Simulation summary

- HgPbF$_6$ (P4/mmm): DFT (LDA) volume per atom 19.7 Å³ per atom
- Ag$_7$In$_3$ (P3m1), (0001) in-plane biaxial strain of -0.75%: r2SCAN+rVV10 mean density of states in a window of roughly ±0.2 eV centred on E$_F$ 0.311 states/eV per atom
- BaPdZnAs$_2$ (C2/m): DFT-PBE a-axis length 13.03 Å, unit-cell edge length b 4.294 Å, unit cell dimension c 8.644 Å, density 6.710 g/cm^3, ⟨d$_{NN}$⟩ 2.737 Å, β (conventional cell) 110.0 degrees
- GaAlPSb (P3m1): DFT-PBEsol bulk elastic modulus 62 GPa
- FeSe (Cmme), (001) in-plane biaxial strain of -1.2%: rev-vdW-DF2 volume per atom 18.1 Å³ per atom [measured: unstrained FeSe (P4/nmm): volume 19.65 Å³/atom (293 K, diffraction)]
- SrBiFeMnO$_6$ (R3): TPSS net magnetization 0.80 μ_B/atom
- Mn$_2$CoCuGe$_2$ (P$\bar{6}$m2): DFT-PBEsol enthalpy of formation -0.09 eV atom⁻¹
- GeSb$_2$SeTe$_3$, ultrathin sheet, ε$_{biax}$ = +2% in plane: DFT (LDA) theoretical E$_g$ 0.45 eV